We ran AM05 on monoclinic HfWN2 (#8) and found that its formation energy per atom is -0.92 eV/atom. We ran HSEsol on monoclinic LiNiP2O7 (#5) (+1.6% biaxial strain in the (100) plane) and found that its net magnetization is 0.09 μ_B/atom. When gallium arsenide (GaAs) (on the lattice of AlAs) is calculated with WC, the theoretical minimum direct energy gap is 0.342 eV. Experimentally, unstrained GaAs (cubic, F-43m) has a band gap of 1.4 eV (298 K). We ran CHGNet 0.3.0 (machine-learned potential) on B1 cerium monotelluride (+1.5% biaxial strain in the (001) plane) and found that its cell volume per atom is 32.9 Å^3/atom. Measurements on unstrained CeTe (Fm-3m) find a volume of 31.95 Å³/atom (diffraction). When cubic tantalum (Ta) (#229) is calculated with PBEsol, the DOS within ~0.2 eV of E_F is 1.309 states/eV per atom and the mean Fermi velocity ⟨v_F⟩ is 6.095 10⁵ m/s. When B1 cerium antimonide (-2% biaxial strain in the (001) plane) is calculated with PBEsol (remark: doubtful), the DOS within ~0.2 eV of E_F is 3.029 states/eV per atom and the near-E_F spin polarization is 80.54 %. When cubic TiMoPt4 (#216) is calculated with PBEsol, the net magnetization is 0.22 μ_B/atom. We ran HSE06@PBE on trigonal AlBAs2 (#156) (remark: doubtful: the step to a band edge, which was taken from another method's bands, may not hold here) and found that its theoretical bandgap energy is 0.98 eV. When O3-NaScO2 is calculated with LDA, the cell volume per atom is 11.2 Å^3/atom. Measurements on it find a volume of 11.77 Å³/atom (diffraction). We ran rVV10 on trigonal Pb5C4Ge (#156) and found that its formation energy per atom is 1.27 eV/atom. We ran LDA on orthorhombic WNbCrN3 (#44) and found that its net magnetization is 0.45 μ_B/atom. We ran PBE on CrMoRu6 (Pmm2) and found that its theoretical bandgap energy is 0.00 eV. We ran MACE-MPA-0 (machine-learned potential) on orthorhombic PdAuSn8 (#21) (-1.5% uniaxial strain along [010]) and found that its strain energy is 0.761 meV per atom and its uniaxial tensile stress (negative in compression) is -0.639 GPa. We ran r2SCAN on YZn2 (P63/mmc) and found that its density is 6.470 g/cc, its mean NN distance is 2.819 Å, its lattice parameter along the a axis is 5.497 Å, its c-axis length is 8.616 Å and its average of the 6 shortest interatomic distances from the Zn site is 2.716 Å. When Ti3Ta3Al2C4 (P-3m1) (+0.8% biaxial strain in the (11-20) plane) is calculated with PBE, the cell volume per atom is 13.3 Å^3/atom. When trigonal W2Mo2Se7Te (#156) (+1% biaxial strain in the (0001) plane) is calculated with PBE+D3(BJ), the electron band mass is 0.56 m_e. We ran PET-OMAD-S+D3(BJ) (machine-learned potential) on trigonal In3GaSe3S (#156) (-1% biaxial strain in the (0001) plane) and found that its cell volume per atom is 25.3 Å^3/atom. We ran GFN1-xTB (tight binding) on germanium (Ge) and found that its empirically predicted hardness H_V is 4.890 GPa, its isotropic aggregate V_P is 4.768 km s⁻¹, its polycrystalline shear wave velocity is 2.559 km s⁻¹ and its Θ_D (elastic) is 293.4 K. In the lab, it shows a microindentation hardness of 7.644 GPa, a longitudinal speed of sound of 5.41 km/s, a transverse speed of sound of 3.26 km/s and a Debye temperature of 362 K (below 4 K). We ran PBEsol on orthorhombic BST50 (BaSrTi2O6) (#25) (+2.4% uniaxial strain along [001]) and found that its theoretical bandgap energy is 2.16 eV. In experiments on Ba0.5Sr0.5TiO3 (alloy, Pm-3m), the optical gap is 3.05 eV (film, spin-coated at 5500 rpm on Si, annealed at 850 C, Tauc plot from reflectance). We ran PBE on rhombohedral SnSi3 (#160) (-1.5% uniaxial strain along [0001]) and found that its cell volume per atom is 23.8 Å^3/atom. When tetragonal Sr2TiPbO6 (#123) is calculated with PBEsol (remark: doubtful), the harmonic mean of the directional hole effective masses is 1.219 m_e. When orthorhombic Nb2AsP (#44) (-1% biaxial strain in the (001) plane) is calculated with PBE (remark: doubtful), the DOS within ~0.2 eV of E_F is 0.191 states/eV per atom. We ran GW (G0W0@PBE) on orthorhombic indium phosphate (InPO4) (#65) and found that its theoretical bandgap energy is 2.84 eV. Experimentally, InPO4 (orthorhombic, Cmcm) has a band gap of 4.5 eV. We ran r2SCAN on monoclinic ZrSi7C8 (#6) and found that its lowest q = 0 optical phonon frequency ν_opt (minus sign if imaginary) is 112.0 cm⁻¹, its average high-frequency dielectric constant is 8.128 and its zero-frequency electronic refractive index (directional average) is 2.851.